PBE0 gives Cs2Ba3(P2O7)2 (P212121) a calculated direct band gap of 7.27 eV.
r2SCANh predicts that half-Heusler TiCoSn has a cell volume per atom of 18 Å3/atom. Experiment gives TiCoSn (F-43m) a volume of 17.97 Å³/atom (diffraction).
revPBE+D3 gives cubic SrF2 (Fm-3m) (remark: of the electrons alone, at long wavelengths) a refraction index of 1.48 and a Δn of 0.000. Experimentally, it has a refractive index of 1.44.
r2SCAN+D3 predicts that the Sc-Co compound ScCo2 (Fd-3m) has a magnetic moment per atom of 0.7 μB/atom.
MS2 predicts that barium hydride (BaH2) (Pnma) has a cell volume per atom of 18 Å3/atom. When it is measured, the volume is 18.54 Å³/atom (diffraction).
AM05 gives copper manganese oxide (CuMnO2) (C2/m) a bulk modulus B of 116 GPa. When CuMnO2 (C2/m) is measured, the bulk modulus is 116 GPa (monoclinic distorted delafossite, powder, synchrotron XRD in diamond anvil cell).
revPBE+D3 gives iodine monochloride (ICl) (P21/c) a lattice constant a of 11.732 Å, a unit-cell parameter b of 4.293 Å, a unit cell dimension c of 11.795 Å and a β of 116.95 degrees.
rev-vdW-DF2 predicts that cubanite (CuFe2S3) has a calculated VBM–CBM gap of 0.1 eV.